Simulation summary

* Ba2ZrTiO6 (P4/mmm, no. 123): DFT (PBEsol) cell volume per atom 13.6 Å³ per atom
* Hf2As2S (P-3m1, no. 164): DFT (PBE) cell volume per atom 24.3 Å³ per atom
* Ag (Fm-3m, no. 225), at 6 GPa: DFT (PBEsol) cell volume per atom 15.9 Å³ per atom [observed: Ag (Fm-3m) at ambient pressure: volume = 17.06 Å³/atom (diffraction)]
* MgZnHf2O6 (R3, no. 146), +0.5% biaxial strain in the (11-20) plane: r2SCAN meta-GGA cell volume per atom 11.4 Å³ per atom
* Na3AsP2H18 (P-3m1, no. 164), -0.75% biaxial strain in the (10-10) plane: DFT (PBE) cell volume per atom 9.2 Å³ per atom
* GaAlO3 (Cm, no. 8): DFT (PBE) cell volume per atom 10.3 Å³ per atom
* Ba4PdO6 (R-3c, no. 167): MACE-MPA-0 (machine-learned potential) cell volume per atom 18.1 Å³ per atom
* TaInS2 (P63/mmc): DFT (PBE) cell volume per atom 21.7 Å³ per atom
* Fe5Co3 (C2/m), +2.4% biaxial strain in the (001) plane: MEAM (force field) cell volume per atom 11.8 Å³ per atom
* TaNbW2C4 (P2/m), +0.5% biaxial strain in the (100) plane: PET-OMat-S (machine-learned potential) cell volume per atom 11.0 Å³ per atom
* calcite-type InBO3: PET-MAD-S 1.6 (machine-learned potential) cell volume per atom 10.5 Å³ per atom [observed: volume = 10.36 Å³/atom (296 K, diffraction)]
* Fe3Co3Ga2C (P4mm), at 6 GPa: PET-OMat-S (machine-learned potential) cell volume per atom 10.8 Å³ per atom
* D023 HfAl3, at 10 GPa: r2SCAN meta-GGA cell volume per atom 15.6 Å³ per atom
* Se (R-3, no. 148): DFT-LDA cell volume per atom 24.7 Å³ per atom [observed: volume = 27.51 Å³/atom (diffraction)]
* Si2C3 (R3m, no. 160), at 6 GPa: Tersoff (force field) (remark: doubtful: it relaxed to a cell whose proportions differ from the given one's by over 8%) cell volume per atom 9.9 Å³ per atom
* InGaSe2 (P-6m2, no. 187): r2SCAN+rVV10 cell volume per atom 27.0 Å³ per atom
* Mo2Ta2CN3 (P3m1, no. 156): MACE-MPA-0 (machine-learned potential) cell volume per atom 10.7 Å³ per atom
* InGaPSb (Pmm2): PET-OMAD-S (machine-learned potential) cell volume per atom 26.8 Å³ per atom
* GaInO3 (P6_3/mmc, no. 194): DFT (PBE) cell volume per atom 12.0 Å³ per atom [observed: volume = 11.42 Å³/atom (diffraction)]
* Ta3NbO10 (Pm), at 20 GPa: SevenNet-l3i5+D3(BJ) (machine-learned potential) cell volume per atom 13.0 Å³ per atom
* Fe2HfSi2 (Pbcm, no. 57), -4.5% biaxial strain in the (100) plane: MACE-MPA-0 (machine-learned potential) cell volume per atom 12.0 Å³ per atom
* ilmenite CdSnO3 (R-3): r2SCAN meta-GGA cell volume per atom 13.1 Å³ per atom
* TiAl3-type VPd3, +2.4% biaxial strain in the (001) plane: MEAM (force field) cell volume per atom 14.7 Å³ per atom [observed: unstrained VPd3 (I4/mmm): volume = 14.34 Å³/atom (diffraction)]
* W7Re (P-4m2): PET-MAD-S 1.6 (machine-learned potential) cell volume per atom 16.0 Å³ per atom